Simulation summary

Within PBEsol, hexagonal ZrWSi (P6̄2m) (remark: doubtful: it includes the strain energy of another functional's geometry) is found to have a heat of formation of -0.59 eV per atom.
Experimentally, bulk SrS (NaCl structure, Fm-3m) has a smallest direct gap of 4.83 eV (2 K, at X). Within HSE06@PBE, the (001) surface of rock-salt SrS (Fm-3m) (14.9 Å film) is found to have a calculated lowest direct bandgap of 3.504 eV.
Within PBEsol, the point defect As_Al (q = 0) (site 2 of 3) in monoclinic Ga₂Al₃AsSb₄ (Cm) (30-atom cell) is found to have a mean radial displacement of the defect's first coordination shell (positive outward) of 0.111 Å and a largest displacement magnitude among host-lattice atoms of 0.173 Å.
Within HSE06@PBE, the (11-20) surface of CdZnO2 (P3m1) (5.2 Å film) is found to have an electron affinity (EA) of 4.63 eV.
Within PBE, Te substituting for Se (site 2 of 3) in W2SSe3 (P3m1) (1 in 12) (remark: doubtful: it includes the strain energy of another functional's geometry) is found to have a ΔE_sub of 0.79 eV.
Within HSE06@PBE, the (010) facet of β-gallium sesquiselenide (Cc) (12.0 Å film) is found to have an ionization energy of 6.01 eV.
Within PBE+D3(BJ), WMoSe3Te (P2/m) is found to have a heat of formation of -0.49 eV per atom.
monoclinic Sc₃AlN₄ (C2/m) was studied in SevenNet-l3i5 (machine-learned potential), where its incompressibility equals 205 GPa.
Within PBEsol, the (100) surface of AlVO4 (I-4m2) (7.4 Å film) is found to have an ionization energy of 7.80 eV.
cubic Ba₂ZrTaO₆ (Fm3̄m) was studied in r²SCAN, where its atomic volume equals 14.3 A^3/atom.
The (001) facet of monoclinic ScBN₂ (C2/m) (9.9 Å film) was studied in BLYP (remark: doubtful: it includes the strain energy of another functional's geometry), where its surface energy γ equals 0.35 J/m^2.
The (100) facet of monoclinic NbMnGe₄ (C2/m) (8.4 Å film) was studied in MACE-MPA-0 (machine-learned potential), where its surface energy γ equals 0.79 J/m^2.
Experimentally, undoped Si3N4 (P31c) has an optical gap of 5.6 eV (powder, diffuse reflectance edge). Within HSEsol, a neutral N vacancy (site 2 of 4) in alpha-Si3N4 (P31c) (28-atom cell) is found to have a calculated max. energy gap near E_F of 3.096 eV, a calculated E_gap (HOMO-LUMO) of 0.000 eV, a net spin magnetic moment per cell of 1 μB and a maximum spin magnetic moment on a single atom of 0.109 μB.
monoclinic W₃Mo₂ (C2/m) was studied in r²SCAN, where its calculated band gap E_g equals 0.00 eV.
monoclinic CoPtNi (P2/m) was studied in EAM (force field), where its atomic volume equals 12.0 A^3/atom.
Mg4Ge2SnSiN8 (P1) was studied in optB88-vdW, where its m_e* equals 0.27 m₀.
Within PBEsol, the (11-20) surface of CoNiAl (P3m1) (6.5 Å film) is found to have an average distance from each atom to its closest neighbor of 2.367 Å, a height difference between the highest and lowest nuclei in the film of 5.603 Å and a min. internuclear distance of 2.327 Å.
Within r²SCAN, the (101̄0) facet of hexagonal PdNiSi (P6̄2m) (10.7 Å film) is found to have a workfunction of 4.75 eV.
Li3Al2GaO6 (C2/m) was studied in PBEsol, where its directional harmonic mean hole mass ⟨1/m_h*⟩⁻¹ equals 1.323 m₀, its Hill-averaged shear modulus G_H equals 97.62 GPa, its VRH Young's modulus equals 238.7 GPa, its maximum phonon frequency at Γ (simulation cell) equals 659.7 cm⁻¹, its mixing enthalpy with respect to R3̄m LiGaO₂ and R3̄m LiAlO₂ equals 7.548 meV per atom and its Poisson's ratio ν_H in the Hill approximation equals 0.223.
Within PET-OMat-S (machine-learned potential), monoclinic RuCoSi₂ (P2₁) is found to have a lowest zone-center optical phonon frequency (negative if imaginary) of 139.9 cm⁻¹.
The point defect La_Zr (4-fold site) in tetragonal HfZr₂TiO₈ (I4̄) (1 in 8) was studied in PET-OMat-S (machine-learned potential), where its ΔE_sub equals 1.78 eV.
A neutral Si vacancy (site 2 of 2) in GeSi3O8 (C2) (24-atom cell) was studied in r²SCAN, where its net spin magnetic moment per cell equals 4 μB and its maximum spin magnetic moment on a single atom equals 0.763 μB.
The (010) surface of GeSiO4 (Pc) (7.1 Å film) was studied in PBEsol, where its surface energy γ equals 1.52 J/m^2.
The (100) surface of Si4C (I-4m2) (7.0 Å film) was studied in PBEsol, where its average distance from each atom to its closest neighbor equals 2.054 Å, its height difference between the highest and lowest nuclei in the film equals 6.349 Å and its min. internuclear distance equals 1.844 Å.
Experimentally, InP (P63mc) has a band gap of 1.42 eV (nanostructure, 300 K, photoluminescence). The (112̄0) facet of WZ indium monophosphide (6.3 Å film) was studied in HSE06@PBE, where its calculated band gap E_g equals 1.89 eV.
Within PBE, the point defect Va_Ga (q = 0) (site 2 of 2) in orthorhombic Ga₃AlP₄ (Pmm2) (32-atom cell) (remark: doubtful: the moment doesn't fit the electron count, so bands are partly filled on this k-mesh) is found to have a net spin magnetic moment per cell of 1.861 μB and a maximum spin magnetic moment on a single atom of 0.136 μB.
Within PBE0@PBE, the (100) facet of monoclinic Cd₂ZnS₃ (C2) (18.0 Å film) is found to have a calculated band gap E_g of 3.32 eV.
Within PBE, the point defect Nb_Al (q = 0) in full-Heusler NbFe₂Al (32-atom cell) is found to have a mean radial displacement of the defect's first coordination shell (positive outward) of -0.020 Å and a largest displacement magnitude among host-lattice atoms of 0.057 Å.
A neutral Cu interstitial in Si13C3 (Pm) (32-atom cell, Si-rich) was studied in PBE, where its ΔE_f equals 0.68 eV.
rhombohedral CdHgSTe (R3m) was studied in Stillinger-Weber (force field), where its elastic constant C44 equals 19.69 GPa, its Poisson's ratio ν_H in the Hill approximation equals 0.321, its longitudinal sound velocity v_l (polycrystalline) equals 3.417 km/s, its polycrystalline shear wave velocity equals 1.753 km/s and its Debye temperature derived from elastic moduli equals 190.0 K.
Within AM05, cubic Ti₄PdPt₃Sn₄ (P4̄3m) is found to have a directional harmonic mean hole mass ⟨1/m_h*⟩⁻¹ of 0.797 m₀.
Within PBE, the (100) facet of orthorhombic Ag₃Sn (Pmmn) (9.6 Å film) is found to have a workfunction of 4.39 eV.